formula & symmetry & observed & theory & cell volume per atom [Å³ per atom] \\
\hline
glaserite-type Rb₃LuV₂O₈ & - & - & r2SCAN+rVV10 & 17 \\
Cu7 Se4 Tl1 & Cm, No. 8 & - & r²SCAN & 18 \\
Br5 Cs1 K4 & I4/mmm, No. 139 & - & r2SCAN+rVV10 & 38 \\
Eu1 Ru2 Si2 & I4/mmm, No. 139 & - & GGA-PBE & 18 \\
B2 Ir1 Mo2 & P4/mbm, No. 127 & B2 Ir1 Mo2 (Pnnm): volume = 11.20 Å³/atom (diffraction) & GGA-PBE & 11 \\
Bi1 F6 Li1 & R3̄, No. 148 & volume = 13.55 Å³/atom (diffraction) & GGA-PBE & 15 \\
Li3 Si1 & R3̄m, No. 166 & - & GGA-PBE & 14 \\
FeCoSb4 & C2/m & - & GGA-PBE & 20 \\
K1 Lu1 Te2 & R3̄m, No. 166 & - & r2SCAN+rVV10 & 34 \\
BaMn2O8 & Fddd & - & r2SCAN+U & 15 \\
CsCu2I2Br & Cmcm & - & r2SCAN+rVV10 & 33 \\
Co4 Fe1 Mn1 Si2 & P4/mmm, No. 123 & - & r²SCAN & 11 \\
Bi1 Cl2 O2 Sc1 & P4mm, No. 99 & - & r2SCAN+rVV10 & 17 \\
Ge1 Pt1 Sc1 & Pnma, No. 62 & - & r²SCAN & 17 \\
Cs3 I3 O7 & P1, No. 1 & - & r2SCAN+rVV10 & 23 \\
Ba1 Co2 O8 P2 & P2₁/c, No. 14 & volume = 14.32 Å³/atom (293 K, diffraction) & r2SCAN+U & 14 \\
B1 Rh6 Sc2 & Fm3̄m, No. 225 & - & r²SCAN & 14 \\
Cs1 Mn2 Na1 P2 & P4mm, No. 99 & - & r2SCAN+rVV10 & 24 \\
Bi1 Lu1 Mg2 Rh4 & R3̄m, No. 166 & - & r²SCAN & 17 \\
Cl1 O4 Y3 & R3̄m, No. 166 & - & r2SCAN+rVV10 & 15 \\
Ag1 Ga1 I6 Rb2 & P2₁/c, No. 14 & - & r2SCAN+rVV10 & 37 \\
Fe1 Ge1 Rh1 & Pnma, No. 62 & - & GGA-PBE & 14 \\
F12 Li2 Ni3 & P312, No. 149 & - & r²SCAN & 10 \\
Li3Ni2RuO6 & C2 & - & r2SCAN+U & 9 \\
Be6 Cr2 Sc1 & R3̄m, No. 166 & - & r²SCAN & 11 \\
I2 Mg1 & P3̄m1, No. 164 & volume = 34.18 Å³/atom (150 K, diffraction) & GGA-PBE & 40 \\
GdBi2O4Br & P4/mmm & volume = 17.40 Å³/atom (diffraction) & HSE & 18 \\
Hf1 Se1 Ta1 & P4/mmm, No. 123 & - & r2SCAN+rVV10 & 20 \\
Cu1 La1 O1 S1 & P4/nmm, No. 129 & volume = 17.00 Å³/atom (diffraction) & r²SCAN & 17 \\
Cs2 Se1 & Cmce, No. 64 & - & rev-vdW-DF2 & 48 \\
K6LaSb3 & C2/m & - & r2SCAN+rVV10 & 41 \\
Ba1 Li1 Sb1 & P6₃/mmc, No. 194 & volume = 31.22 Å³/atom (293 K, diffraction) & r2SCAN+rVV10 & 32 \\